How well do first-principles methods describe K3PtHS2O6Cl2 (Cmc21)?

Volume
- calculated, r²SCAN: 18.45 Å³/atom
- lab: 18.66 Å³/atom (diffraction)